First-principles data

r2SCAN-L predicts that Ta2Os (P-3m1) has a DOS near EF (about ±0.2 eV) of 0.380 states/eV per atom.
TM gives Au₂Si (Cmcm) (remark: doubtful: it relaxed to a cell whose proportions differ from the given one's by over 8%) a DOS near EF (about ±0.2 eV) of 0.261 states/eV per atom and a ΔE relative to Fm3̄m of 45.76 meV atom⁻¹.
PBEsol predicts that CMo₃N₃Ru (Pm) has a DOS near EF (about ±0.2 eV) of 0.387 states/eV per atom.
v2-sregTM gives Cr₄HfNb (F4̄3m) (+3% biaxial strain in the (110) plane) a DOS near EF (about ±0.2 eV) of 0.657 states/eV per atom.
HSE06 gives InVZr₂ (P4/mmm) (on the lattice of Zr2TaIn) a DOS near EF (about ±0.2 eV) of 0.365 states/eV per atom, a DOS spin polarization near EF of -48.28 % and a highest spin moment of any atom of 2.411 μ_B.
r2SCAN+D3(BJ) predicts that ReS₃SeV (P3m1) has a DOS near EF (about ±0.2 eV) of 0.884 states/eV per atom.
PBEsol gives D022 Al₃Nb (-1.6% biaxial strain in the (110) plane) a DOS near EF (about ±0.2 eV) of 0.157 states/eV per atom, an average vF of 2.908 10⁵ m/s, an energy relative to the unstrained structure of 8.928 meV atom⁻¹ and a mean in-plane stress (negative in compression) of -5.905 GPa.
PBEsol gives WC-type NNb (P6̄m2) (-1% biaxial strain in the (10-10) plane) a DOS near EF (about ±0.2 eV) of 0.128 states/eV per atom, a Drude plasma energy ħω_p averaged over directions of 1.790 eV, a product of resistivity and electron mean free path, averaged over directions of 52.81 10⁻¹⁶ Ω m², an energy relative to the unstrained structure of 5.000 meV atom⁻¹ and a mean in-plane stress (negative in compression) of -7.645 GPa. In the lab, NNb (Fm-3m) shows a plasma energy of 7.17 eV (film, 295 K, Drude-Lorentz fit to published optical spectra).
MS-PBEl gives HgZr₅ (P4/mmm) a DOS near EF (about ±0.2 eV) of 1.173 states/eV per atom.
TM gives BaPdZn2 (R-3m) (remark: doubtful: the cell isn't fully relaxed) a DOS near EF (about ±0.2 eV) of 0.629 states/eV per atom and an average vF of 4.753 10⁵ m/s.
HSE06 predicts that MgHf4InC2 (P-6m2) has a DOS near EF (about ±0.2 eV) of 0.333 states/eV per atom.
r2SCAN gives Au₄PdY (R3m) (remark: doubtful: the average over energy may be far from the value at the Fermi level itself, and can even change the other way) a DOS near EF (about ±0.2 eV) of 0.473 states/eV per atom.
r2SCAN predicts that CoGe₂ (I4/mcm) has a DOS near EF (about ±0.2 eV) of 0.395 states/eV per atom, a Drude plasma energy ħω_p averaged over directions of 4.931 eV, a free-carrier plasma energy in the ab plane of 5.287 eV, a ħω_p,c of 4.127 eV, a product of resistivity and electron mean free path, averaged over directions of 12.45 10⁻¹⁶ Ω m² and a bulk resistivity × MFP, basal plane of 11.05 10⁻¹⁶ Ω m².
LDA predicts that LaRu2SiAs (I4mm) (at 4 GPa) has a DOS near EF (about ±0.2 eV) of 0.439 states/eV per atom.
TM gives Co2GaGe (Fm-3m) (+4.5% biaxial strain in the (001) plane) a DOS near EF (about ±0.2 eV) of 0.405 states/eV per atom, an average vF of 4.706 10⁵ m/s, a DOS spin polarization near EF of 33.69 %, a highest spin moment of any atom of 0.714 μ_B, an energy relative to the unstrained structure of 39.01 meV atom⁻¹ and a mean in-plane stress (negative in compression) of 11.59 GPa.
r2SCAN gives TaNi2B2 (I4/mmm) a DOS near EF (about ±0.2 eV) of 0.554 states/eV per atom, a Drude plasma energy ħω_p averaged over directions of 5.402 eV, a free-carrier plasma energy in the ab plane of 4.322 eV, a ħω_p,c of 7.085 eV, a product of resistivity and electron mean free path, averaged over directions of 9.194 10⁻¹⁶ Ω m² and a bulk resistivity × MFP, basal plane of 12.90 10⁻¹⁶ Ω m².